Calculated properties

## δ-gallium monoselenide
HSE06@PBE results
calculated direct gap Eg,dir: 1.698 eV
expt.: GaSe (P63mc): band gap = 3.5 eV (film, 1 layer, 77 K, scanning tunnelling spectroscopy)